{"formula": "(100) CoPt₂Zr surface", "sg": "I4/mmm, no. 139", "case": "thickness t = 5.8 Å", "xc": "DFT (PBEsol)", "surface energy [J/m²]": 2.59}
{"formula": "hexagonal delafossite CuO₂Sc", "expt.": "a = 3.217, c = 11.405 Å (200 K, diffraction)", "xc": "DFT (r2SCAN)", "lattice constant a [Å]": 3.225, "lattice constant c [Å]": 11.39}
{"formula": "AlAs₃Ga₂", "sg": "P3m1, no. 156", "case": "neutral Ga monovacancy (site 1 of 4), simulation box of 36 atoms", "xc": "DFT (r2SCAN)", "remark": "doubtful: the moment doesn't fit the electron count, so bands are partly filled on this k-mesh", "net spin moment of the cell [μB]": 1.221, "largest spin moment on one atom [μB]": 0.160}
{"formula": "Au₄Ga₂Y₃", "sg": "C2/m, no. 12", "xc": "DFT (r2SCAN)", "shortest distance between two atoms [Å]": 2.561}
{"formula": "Hf₃N₈VZr₄", "sg": "R3̄m, no. 166", "case": "neutral vanadium-on-Zr antisite (site 2 of 2), simulation box of 32 atoms", "xc": "PBEsol+DMFT", "largest lasting moment of a d shell in the paramagnet [μB]": 2.387, "largest instantaneous moment of a d shell [μB]": 2.666}
{"formula": "(100) C₂TaZr surface", "sg": "P4/nmm, no. 129", "case": "thickness t = 9.6 Å", "xc": "HLE17", "remark": "doubtful", "density of states within about 0.2 eV of the Fermi level [states/eV per atom]": 0.395}
{"formula": "MoS₃SeW", "sg": "P6̄m2, no. 187", "case": "vanadium on the W site (site 2 of 2), 1 out of 6", "xc": "DFT-LDA", "remark": "doubtful", "net spin moment of the cell [μB]": 0.194, "largest spin moment on one atom [μB]": 0.098}
{"formula": "(100) Al₅Co₂Ta surface", "sg": "I4/mmm, no. 139", "case": "thickness t = 3.9 Å", "xc": "DFT (r2SCAN)", "mean distance to the nearest neighbour [Å]": 2.467, "distance between the film's outermost nuclei [Å]": 2.108, "shortest distance between two atoms [Å]": 2.407}
{"formula": "(110) CHf₂N₂Nb surface", "sg": "I4mm, no. 107", "case": "thickness t = 4.5 Å", "xc": "DFT (r2SCAN)", "work function [eV]": 2.58}
{"formula": "Co₃Fe₃Hf₄Mn₂", "sg": "P1̄, no. 2", "xc": "BEEF-vdW", "remark": "doubtful: it includes the strain energy of another functional's geometry", "energy of mixing from Hf2MnCo3 and Hf2MnFe3 in the R-3m structure [meV/atom]": 20.10}
{"formula": "LaZrTe3", "sg": "C2/m", "case": "(100) surface, 12.6 Å film", "xc": "hybrid DFT (HSE06)", "work function [eV]": 3.79}
{"formula": "Sc₅Te₃", "sg": "P3̄1m, no. 162", "case": "Lu on the Sc site (5-fold site), 1 out of 30", "xc": "r2SCAN+SOC", "density of states within about 0.4 eV of the Fermi level [states/eV per atom]": 0.801}
{"formula": "(001) BeP₂ surface", "sg": "P4₁2₁2, no. 92", "case": "thickness t = 4.2 Å", "xc": "HSE06+BSE", "binding energy of the lowest direct exciton [eV]": 1.002, "energy of the lowest bright exciton [eV]": 1.517}
{"formula": "Se₅Te₃W₄", "sg": "P3m1, no. 156", "xc": "r2SCAN+D3(BJ)", "lattice constant a [Å]": 3.384, "lattice constant c [Å]": 26.95}
{"formula": "PtSSi", "sg": "Pca2₁, no. 29", "xc": "PET-OMAD-S (machine-learned potential)", "shear modulus (Hill average) [GPa]": 83.86, "Young's modulus (Hill average) [GPa]": 213.0, "Poisson's ratio (Hill average)": 0.270, "longitudinal speed of sound in a polycrystal [km/s]": 5.486, "transverse speed of sound in a polycrystal [km/s]": 3.079, "elastic Debye temperature [K]": 405.1}
{"formula": "Co₈MgY₃", "sg": "R3m, no. 160", "case": "neutral Y monovacancy (next to 12 Co and 4 Y), 36-atom cell, chemical potentials of the pure elements", "xc": "DFT (PBEsol)", "formation energy [eV]": 1.82}
{"formula": "CdBe2HgTe4", "sg": "I-42m", "xc": "DFT (PBEsol)", "hole mass (harmonic mean over directions) [m_e]": 0.196, "shear modulus (Hill average) [GPa]": 22.42, "Young's modulus (Hill average) [GPa]": 58.52, "elastic constant C11 [GPa]": 67.85, "elastic constant C12 [GPa]": 38.69, "elastic constant C13 [GPa]": 40.61}
{"formula": "CdSnZn2Te4", "sg": "I-4", "case": "(100) surface, 16.3 Å film", "xc": "DFT-LDA", "ionization energy [eV]": 5.15}
{"formula": "AlCoCuTa", "sg": "F4̄3m, no. 216", "xc": "DFT (PBEsol)", "volume [Å³ per atom]": 13.1}
{"formula": "CoFeNiPt", "sg": "I4̄m2, no. 119", "xc": "r2SCAN+rVV10", "calculated band gap [eV]": 0.00}
{"formula": "InPd₂Zn", "sg": "P4/mmm, no. 123", "xc": "DFT-LDA", "density of states within about 0.4 eV of the Fermi level [states/eV per atom]": 0.385}
{"formula": "Ge₂Mn₂Sr", "sg": "Fmmm, no. 69", "xc": "HSE03", "density of states within about 0.4 eV of the Fermi level [states/eV per atom]": 0.310, "spin polarisation near the Fermi level [%]": 2.94, "largest spin moment on one atom [μB]": 4.214}
{"formula": "CoPt2Cu2", "sg": "R3m", "case": "(11-20) surface, 5.3 Å film", "xc": "hybrid DFT (HSE06)", "work function [eV]": 4.68}
{"formula": "Al₂Co", "sg": "P4/mmm, no. 123", "case": "neutral Co monovacancy, simulation box of 24 atoms", "xc": "DFT (PBEsol)", "density of states within about 0.4 eV of the Fermi level [states/eV per atom]": 0.471}